Al4GaAsSb4 in R3m, no. 160 | HSE06 | calculated energy gap 0.5 eV
AlMo in Fd-3m, no. 227 | PBEsol+DMFT | calculated energy gap 0.0 eV
ThSiO4 in I41/amd | HSE06 | calculated energy gap 7.0 eV
Zn2CdS3 in P6_3mc, no. 186 | r2SCAN | calculated energy gap 2.0 eV
Ru4Ca2Sr2SiGe3 in I4mm, no. 107, +2.4% (001) biaxial strain, out-of-plane dimension fixed | HSE06 | calculated energy gap 0.0 eV
Au6Rb2SiGe in R3m, no. 160 | HSE06 | calculated energy gap 0.3 eV
In4HgP4Se in R3m, no. 160 | HSE06 | calculated energy gap 1.0 eV
Ga5Rh4Ru in P4/mmm, no. 123 | PBEsol+SOC | calculated energy gap 0.0 eV
Sn2Zn in Fm-3m, no. 225 | r2SCAN | calculated energy gap 0.0 eV
BiHgSbF8 in Cm, no. 8 | DSH | calculated energy gap 6.1 eV
AlIn2As2Sb in I-4m2, no. 119 | mBEEF | calculated energy gap 0.4 eV
Ga2AgAu2 in P-3m1, no. 164 | HISS (remark: doubtful: it relaxed to a cell whose proportions differ from the given one's by over 8%) | calculated energy gap 0.0 eV
cubic hafnium(IV) nitride, +3% axial strain along [110] at fixed cross-section | GW (G0W0 from r2SCAN) | calculated energy gap 1.6 eV; vs measured: unstrained Hf3N4 (I-43d): band gap = 2.05 eV (soft X-ray absorption and emission spectroscopy)
Sc2VPO8 in I-4m2 | LDA+U | calculated energy gap 2.8 eV; vs measured: ScV0.5P0.5O4 (alloy, I41/amd): band gap = 3.46 eV (295 K, diffuse reflectance)
Ag3ScY2O6 in C2/m, no. 12 | HSE06 | calculated energy gap 3.7 eV
Pb2CaSrTeS3 in Pm, no. 6 | GW (G0W0 from r2SCAN) | calculated energy gap 2.5 eV